Simulation summary

Crystal & Space group & Theory & Remark & Volume [Å³/atom] & lab value \\
\hline
rocksalt lithium hydride & - & PET-OMat (a learned potential that was trained on PBE), at its own relaxed structure and not DFT's & - & 8 & volume 8.45 Å³/atom (diffraction) \\
NaLuS$_2$ (sodium lutetium sulfide) & R$\bar{3}$m & PBE0 & - & 22 & volume 21.69 Å³/atom (300 K, diffraction) \\
alpha-beryllium hydride & - & BEEF-vdW & - & 9 & volume 8.09 Å³/atom (diffraction) \\
Bi2Fe4O9 & Pbam & PBE0 & - & 14 & volume 13.43 Å³/atom (diffraction) \\
NaBa$_2$Cu$_3$S$_5$ (sodium barium copper sulfide) & C2/m & LAK & - & 22 & volume 21.12 Å³/atom (150 K, diffraction) \\
NaCl-type neodymium nitride & - & revTPSS & - & 17 & volume 17.08 Å³/atom (diffraction) \\
dwornikite (NiSO$_4$·H$_2$O) & - & PBE+D3 & D3 may have made this false & 10 & volume 9.50 Å³/atom (193 K, diffraction) \\
L12 TmIn$_3$ & - & PBEsol & - & 23 & volume 23.72 Å³/atom (diffraction) \\
CaC2-type lutetium dicarbide & - & MS2 & - & 13 & - \\
spinel Yb$_2$CdS$_4$ & - & HSEsol & - & 24 & volume 24.24 Å³/atom (diffraction) \\
cooperite (platinum(II) sulfide) & - & vdW-DF2 & - & 21 & volume 18.36 Å³/atom (diffraction) \\
wittichenite BiCu$_3$S$_3$ & - & BLYP & - & 23 & volume 19.26 Å³/atom (diffraction) \\